As2PI (P3m1) by PBE+D3(BJ) -> cell volume per atom 22.7 Å³/atom
TaYO4 (P21, no. 4) by PBEsol -> cell volume per atom 11.7 Å³/atom; vs experiment: TaYO4 (P2/c): volume = 12.22 Å³/atom (diffraction)